Calculated properties

crystal & space group & system & functional & result & measured \\
\hline
cubic PtAlGe & F-43m, No. 216 & wavelength: 633, thickness: 10 & PBEsol & lowest of the three principal plasma energies 6.81 eV; reflectance at 633 nm 47 %; negative of the ratio of the real to the imaginary part of the permittivity at 633 nm 0.17; L* colour parameter 73; color coordinate a* 1; b* color value (+ yellow, − blue) 1 & - \\
Rb3TbF6 & No. 87 & - & r²SCAN & density ρ 4.19 g/cm³; energy above the convex hull of competing phases 34 meV/atom & - \\
monoclinic Na$_{2}$H(OH) & P2$_{1}$/m, No. 11 & - & HSE06 & calculated energy band gap 4.65 eV & - \\
orthorhombic Li$_{3}$VS$_{4}$ & Pmn2$_{1}$, No. 31 & - & r²SCAN, at 0 K, by one route & P$_{s}$ 60.8 μC/cm² & - \\
orthorhombic KAuO$_{2}$ & Cmcm, No. 63 & - & r²SCAN & CBM effective mass 1.23 m₀ & - \\
orthorhombic Cs$_{2}$P$_{2}$Se$_{6}$ & Immm, No. 71 & - & G0W0 with spin-orbit coupling & calculated energy band gap 2.48 eV & - \\
orthorhombic YPO$_{4}$ & Cmcm, No. 63 & - & r²SCAN & volume per atom 13.4 A^3/atom & YPO4 (I41/amd): volume = 11.90 Å³/atom (diffraction) \\
rhombohedral Sr$_{2}$Pt & R-3m, No. 166 & wavelength: 633, thickness: 10 & PBEsol, for the best-conducting or the mean polarisation & lowest plasmon excitation energy (polarization-averaged or polarized along the best-conducting direction) 6.73 eV & - \\
monoclinic NbSbO$_{4}$ & C2/c, No. 15 & - & HSE06 & calculated energy band gap 2.57 eV & NbSbO4 (Pna21): band gap = 3.1 eV (powder, diffuse reflectance) \\
Y2NbRu3 & P63/mmc & - & r²SCAN & net spin moment 0.00 μB per atom & - \\
tetragonal HfTiSb & I4/mmm, No. 139 & - & r²SCAN+rVV10 & net spin moment 0.04 μB per atom & - \\
cubic Si$_{3}$As$_{2}$O$_{9}$ & I-43m, No. 217 & - & r²SCAN+rVV10 & volume per atom 12.8 A^3/atom & - \\
Cs3PtAu2 & P63/mmc & wavelength: 1064, thickness: 10 & PBEsol, for the best-conducting or the mean polarisation & lowest plasmon excitation energy (polarization-averaged or polarized along the best-conducting direction) 4.47 eV; photon energy for an interband contribution of 1 to the imaginary permittivity (light polarized along the best-conducting direction or polarization-averaged) 0.32 eV & - \\
cubic LiCuH$_{3}$ & Pm-3m, No. 221 & - & r²SCAN with the coupling to phonons & electronic heat capacity coefficient γ$_{el}$ (r2SCAN functional) 2.06 mJ/(mol K²) & - \\
cuprite-type Ag$_{2}$O & - & - & r²SCAN & calculated direct band gap 0.24 eV & band gap = 1.2 eV (approximate value) \\
rhombohedral Cs$_{4}$KLiGa$_{2}$F$_{12}$ & R-3m, No. 166 & - & r²SCAN & net spin moment 0.00 μB per atom & - \\